HSE predicts that BaSb2O6 (P-31m) has a theoretical minimum direct band gap of 5.01 eV, a crystal density of 5.58 g/cm3 and a formation energy with respect to competing phases of -181 meV per atom.
r²SCAN predicts that VP2O7 (Fdd2) has an average volume per atom of 12.8 Å3/atom. Measurements on VP2O7 (P21) find a volume of 12.38 Å³/atom (diffraction).
GGA-PBE gives ScIrSi2 (Pnma) a theoretical VBM–CBM gap of 0.00 eV.
r2SCAN+rVV10 gives NdAgSb$_2$ (P4/nmm) an average volume per atom of 25.5 Å3/atom.
r²SCAN predicts that LuSeF (P4/nmm) has a crystal density of 8.99 g/cm3, a formation energy with respect to competing phases of 77 meV per atom and a cohesion energy of 5.62 eV per atom.
r²SCAN gives ScCoP (Pnma) a shear modulus μ of 102 GPa and a modulus of elasticity in tension of 252 GPa.
r2SCAN+rVV10 gives NiAl2O4 (Imma) a maximum local moment m$_{max}$ of 1.63 μB, a saturation magnetic polarisation J$_s$ of 0.00 T and an energetic preference for ferromagnetism over the lowest-lying alternative ordering of -11 meV per magnetic atom.
AFQMC on the volume (against r2SCAN+rVV10) gives Rb$_2$SeCl$_6$ (Fm$\bar{3}$m) an AFQMC volume correction of -2.0 %.
r²SCAN gives Ta2NiB2 (Immm) a net magnetization of 0.00 μ_B/atom.
r2SCAN+rVV10 gives GeTeSe (I2$_1$2$_1$2$_1$) a ΔH$_f$ of -0.15 eV per atom.
r²SCAN predicts that GdAu2Sn (Fm-3m) has an average volume per atom of 21.8 Å3/atom.
HSE predicts that Sr2GaTaO6 (R-3) has a net magnetization of 0.00 μ_B/atom.
r²SCAN gives beta-chromium phosphate a maximum local moment m$_{max}$ of 2.39 μB, a saturation magnetic polarisation J$_s$ of 0.00 T and an energetic preference for ferromagnetism over the lowest-lying alternative ordering of -12 meV per magnetic atom. Measurements on CrPO4 (Cmcm) find an ordered moment of 2.55 μB (for Cr, 5 K, powder neutron diffraction).
r²SCAN predicts that ZrCCl$_8$ (P$\bar{1}$) has a net magnetization of 0.00 μ_B/atom.
r2SCAN+rVV10 gives PaCCl$_3$ (P$\bar{1}$) a theoretical VBM–CBM gap of 0.55 eV.
GGA-PBE gives LuS$_2$ (P2$_1$/c) an average volume per atom of 19.2 Å3/atom.